Task: estimate the r2SCAN+D4 result for ZrTiTe4 in P-3m1.
Answer: atomic volume 29 Å^3/atom

Q: What does r2SCAN give for AsPb3Zr5 in #193?
A: The atomic volume is 22 Å^3/atom.

Task: estimate the r2SCAN+rVV10 result for lithium scandate in #141.
Answer: atomic volume 10 Å^3/atom

Task: estimate the r2SCAN+D4 result for YOF in P-3m1.
Answer: atomic volume 14 Å^3/atom
In experiments on YOF (R-3m), the volume is 13.10 Å³/atom (diffraction).

Q: What does r2SCAN give for Nb2ReTi in #216?
A: The atomic volume is 16 Å^3/atom.

Task: estimate the r2SCAN+rVV10 result for CoO4PSn3 in #160.
Answer: atomic volume 14 Å^3/atom

Task: estimate the r2SCANh result for CaH4O2Y2 in #44.
Answer: atomic volume 13 Å^3/atom

Q: What does r2SCAN+U give for double perovskite strontium magnesium molybdate in #14?
A: The atomic volume is 12 Å^3/atom.
Experiment gives Sr2MgMoO6 (P-1) a volume of 12.27 Å³/atom (diffraction).

Task: estimate the HSE06+D3 result for MoSe2 in P63/mmc.
Answer: atomic volume 19 Å^3/atom

Task: estimate the r2SCAN result for CuInSi2As4 in I-4.
Answer: atomic volume 22 Å^3/atom

Q: What does r2SCAN+rVV10 give for O9P2Sn4 in #122?
A: The atomic volume is 18 Å^3/atom.

Q: What does r2SCAN+rVV10 give for CsI3Rb in #65?
A: The atomic volume is 53 Å^3/atom.

Task: estimate the r2SCAN result for Sr2Au3Hg in P-6m2.
Answer: atomic volume 26 Å^3/atom

Task: estimate the optB86b-vdW result for CdHIS in #31.
Answer: atomic volume 24 Å^3/atom

Q: What does r2SCAN give for Al2B6Sc in #191?
A: The atomic volume is 9 Å^3/atom.

Task: estimate the r2SCAN result for Be8B3 in I4/mmm.
Answer: atomic volume 8 Å^3/atom